Simulation summary

DFT (r2SCAN) predicts that ZnS2O6F2 [R-3] has a volume of 13.9 Å³ per atom.
r²SCAN+U predicts that triclinic O$_{13}$Si$_4$V$_4$ [P$\bar{1}$] has a volume of 11.2 Å³ per atom.
DFT (r2SCAN) predicts that CuBC4N4 [F-43m] has a formation energy of 0.23 eV per atom.
Experimentally, K3Ta3O6(BO3)2 (P-62m) has a volume of 13.02 Å³/atom (diffraction). hybrid DFT (HSE06) predicts that K3Ta3O6(BO3)2 [P-62m] has a volume of 13.1 Å³ per atom.